{"compound": "C52H46Se4", "space_group": "P-1", "method": "HSE06+D3", "theoretical band gap [eV]": 2.71}
{"compound": "Cu8Ga", "space_group": "I4/mmm, tetragonal", "method": "GFN1-xTB (tight binding)", "min. optical phonon freq. at Γ (imag. as negative) [1/cm]": 21.21}
{"compound": "MgSnO3", "space_group": "R32", "expt.": "MgSnO3 (phase not stated): optical gap 3.38 eV (film, direct allowed, spray-deposited from 1:1 Mg:Sn solution, annealed at 500 C, Tauc plot)", "method": "PBEsol+D3(BJ)", "theoretical band gap [eV]": 2.03}
{"compound": "PbTe", "space_group": "P6_3/mmc, hexagonal", "system": "+2% uniaxial deformation along [0001]", "expt.": "unstrained PbTe (Fm-3m): volume 33.60 Å³/atom (diffraction)", "method": "MACE-MPA-0 (machine-learned potential)", "cell volume per atom [Å^3/atom]": 36.0}
{"compound": "PbBPO5", "space_group": "P3_121, trigonal", "system": "at 3 GPa", "method": "HSE", "theoretical band gap [eV]": 6.16}
{"compound": "Zr7W6O30", "space_group": "P3", "method": "r²SCAN", "remark": "without LO-TO splitting", "highest Γ-point phonon frequency [1/cm]": 969}
{"compound": "In2B2Al3Sb7", "space_group": "R3m, rhombohedral", "method": "PET-OMat-S+D3(BJ) (machine-learned potential)", "elastic tensor component C44 [GPa]": 22.20, "ν_VRH": 0.305, "Vickers hardness HV from an empirical formula [GPa]": 3.648, "longitudinal sound speed in the polycrystalline material [km/s]": 4.095, "speed of sound (shear waves, polycrystal) [km/s]": 2.170, "θD from the mean sound velocity [K]": 239.6}
{"compound": "Sr2FeTaO6", "space_group": "P4/mmm, tetragonal", "system": "biaxially strained by +1% in the (001) plane", "method": "r²SCAN", "out-of-plane strain ε⊥ for the (001) orientation [%]": -0.734}
{"compound": "NbIrCoAl", "space_group": "P4_2/mmc, tetragonal", "method": "LDA", "net magnetic moment μ [μB per atom]": 0.37}
{"compound": "InGa4P2As3", "space_group": "Imm2", "system": "-3% biaxial strain in the (001) plane", "method": "HSE", "lattice parameter a [Å]": 3.883, "lattice parameter b [Å]": 3.892, "c lattice constant [Å]": 29.17, "density ρ [g/cm3]": 5.126, "mean NN distance [Å]": 2.409, "smallest first-neighbour distance of gallium [Å]": 2.362}
{"compound": "PtInSi", "space_group": "P4/nmm, tetragonal", "system": "+0.75% uniaxial deformation along [110]", "method": "GGA-PBEsol", "cell volume per atom [Å^3/atom]": 18.5}
{"compound": "NbMoWReSe8", "space_group": "Pmm2, orthorhombic", "method": "TM", "average DOS within approximately ±0.4 eV of the Fermi level [states/eV per atom]": 0.426}
{"compound": "MoPdSi", "space_group": "Pnma, orthorhombic", "method": "r²SCAN", "θD from the mean sound velocity [K]": 406.4}
{"compound": "C16H4Cl4N4", "space_group": "P-1, triclinic", "system": "at 1 GPa", "method": "HSE12s", "theoretical band gap [eV]": 2.24}
{"compound": "ScGa2YN4", "space_group": "Pmm2, orthorhombic", "method": "MVS", "median ħω of optical transitions [eV]": 6.504}
{"compound": "TiNb2In", "space_group": "P42/mmc", "method": "HSE", "compression modulus [GPa]": 150}
{"compound": "Ag2SnGeTe4", "space_group": "Fmm2, orthorhombic", "method": "vdW-DF2", "average DOS within approximately ±0.2 eV of the Fermi level [states/eV per atom]": 0.324}
{"compound": "Co2Pd2Ni3", "space_group": "Cm, monoclinic", "method": "OFR2", "net magnetic moment μ [μB per atom]": 0.91}
{"compound": "Ca2Nb2O7", "space_group": "C2/m, monoclinic", "system": "biaxially strained by -2% in the (001) plane", "method": "HSE", "theoretical minimum vertical band gap [eV]": 5.777}
{"compound": "Sr2AuSb", "space_group": "Fm-3m, cubic", "method": "GGA-PBEsol", "cell volume per atom [Å^3/atom]": 29.2}
{"compound": "rutile SnO2", "expt.": "band gap 3.5 eV (rutile)", "method": "HSE", "theoretical minimum vertical band gap [eV]": 2.927, "directional harmonic mean hole mass ⟨1/mh*⟩⁻¹ [mₑ]": 1.333}
{"compound": "CH2ClI", "space_group": "Pna2_1, orthorhombic", "system": "at 2 GPa", "method": "rVV10", "electron band mass [mₑ]": 1.07}
{"compound": "Cr2Co3", "space_group": "I4/mmm, tetragonal", "system": "at 10 GPa", "method": "r²SCAN", "remark": "doubtful", "spin polarization P close to the Fermi level [%]": -14.12, "maximum local spin moment [μ_B]": 1.442}
{"compound": "LuOF", "space_group": "R-3m, rhombohedral", "method": "r²SCAN", "remark": "doubtful", "electron band mass [mₑ]": 1.38}